First-principles data

B2 CoFe (Pm-3m), -1% biaxial strain in the (001) plane | GGA-PBE | density: 8.381 g/cm³ | ⟨d_NN⟩: 2.454 Å | smallest first-neighbour distance of iron: 2.454 Å | maximum first-shell bond length around iron: 2.454 Å | strain perpendicular to the (001) plane: 1.139 % [experiment: unstrained CoFe (wairauite, Pm-3m): density 8.2 g/cm³]
orthorhombic KAlTi2O6 (potassium aluminum titanium oxide) (Amm2, orthorhombic) | LDA | electron effective mass: 2.10 m₀
trigonal AgInAu2Sn intermetallic (P3m1, trigonal), at 2 GPa | GGA-PBE | V/N: 22 Å3/atom
zinc-blende CdTe (F-43m) | HSE06@PBE | calculated band gap: 1.4 eV [experiment: band gap 1.56 eV (bulk)]
hexagonal CeZn5 intermetallic (P6/mmm, hexagonal), +2.4% biaxial strain in the (11-20) plane, other dimensions held | GGA-PBEsol | magnetization M: 0.1 Bohr magnetons per atom
orthorhombic In3P2As (Imm2, orthorhombic) | PBE+D2 (remark: doubtful: the gap is so narrow that the bands may be inverted) | electron effective mass: 0.03 m₀
orthorhombic Ti3WIrCu5 intermetallic (Amm2, orthorhombic), at 4 GPa | r2SCAN+rVV10 | density of states within about 0.2 eV of the Fermi energy: 0.623 states/eV per atom
marcasite iron ditelluride, -1% uniaxial strain along [010] | PET-OMat-S (machine-learned potential) (remark: without LO-TO splitting) | highest-frequency Γ mode without LO–TO splitting: 266 cm⁻¹
WC-type niobium(III) nitride | rev-vdW-DF2 | V/N: 11 Å3/atom [experiment: volume 10.44 Å³/atom (diffraction)]
trigonal ScGe2SbTe5 (P3m1, trigonal), -2% biaxial strain in the (0001) plane | rev-vdW-DF2 | strain perpendicular to the (0001) plane: 1.626 %
monoclinic Sn4S5Se3 (Cm, monoclinic), Cm order with 33% unlike pairs | PBE+D3(BJ) | calculated E_g^dir: 0.851 eV [experiment: SnS1.25Se0.75 (alloy, P-3m1): optical gap 1.71 eV (300 K, piezoreflectance)]
rhombohedral LiCoMn3O8 (lithium cobalt manganese oxide) (R-3m, rhombohedral) | r²SCAN | magnetization M: 0.7 Bohr magnetons per atom
tetragonal Sr3HfSn2O9 (strontium hafnium tin oxide) (P4/mmm, tetragonal) | SevenNet-0 (machine-learned potential) | modulus of rigidity (Hill average): 84.46 GPa | polycrystalline Young's modulus (Hill): 212.7 GPa | stiffness matrix element C11: 284.9 GPa | stiffness matrix element C12: 74.96 GPa | stiffness matrix element C13: 79.57 GPa | stiffness matrix element C33: 284.8 GPa
orthorhombic Ti2Nb3CN4 (Immm, orthorhombic), +2.4% biaxial strain in the (010) plane | PET-OMAD-S (machine-learned potential) | strain energy: 21.72 meV/atom | mean biaxial stress (tension positive): 13.37 GPa
trigonal In2AlP2As (P3m1, trigonal) | MACE-MPA-0 (machine-learned potential) | V/N: 25 Å3/atom
WMoSeSTe2 (P3m1) | rev-vdW-DF2 | lattice parameter a: 3.383 Å | unit-cell parameter c: 13.31 Å | density: 8.130 g/cm³ | ⟨d_NN⟩: 2.573 Å
rock-salt TiC (Fm-3m), +3% biaxial strain in the (111) plane | GGA-PBE (remark: without LO-TO splitting) | highest-frequency Γ mode without LO–TO splitting: 482 cm⁻¹
Al3InP4 (P-43m), +0.5% biaxial strain in the (001) plane | GGA-PBEsol | min. optical phonon freq. at Γ (imag. as negative): 91.52 cm⁻¹
hcp aluminium | optB88-vdW | density of states within about 0.2 eV of the Fermi energy: 0.410 states/eV per atom | ⟨v_F⟩: 15.57 10⁵ m/s | modulus of rigidity (Hill average): 8.81 GPa | polycrystalline Young's modulus (Hill): 25.26 GPa | stiffness matrix element C11: 89.32 GPa | stiffness matrix element C12: 53.75 GPa [experiment: Al (Fm-3m): shear modulus 26 GPa (bulk), Young's modulus 70.6 GPa (99.5% purity)]
trigonal TaSi3C4 (P3m1, trigonal), -0.8% uniaxial strain along [0001] | r²SCAN | density of states within about 0.2 eV of the Fermi energy: 0.283 states/eV per atom
orthorhombic CaZn2NSb (Pmmm, orthorhombic), at 4.5 GPa | LDA | calculated band gap: 0.0 eV
trigonal InGa5As6 (indium gallium arsenide) (P3m1, trigonal), -3% uniaxial strain along [0001] | PBE+D3(BJ) | V/N: 24 Å3/atom
rhombohedral Li2CuInAs2 (lithium copper indium arsenide) (R3m, rhombohedral), at 10 GPa | GGA-PBE | V/N: 17 Å3/atom
PtAu (P-6m2) | GGA-PBE | ⟨v_F⟩: 7.482 10⁵ m/s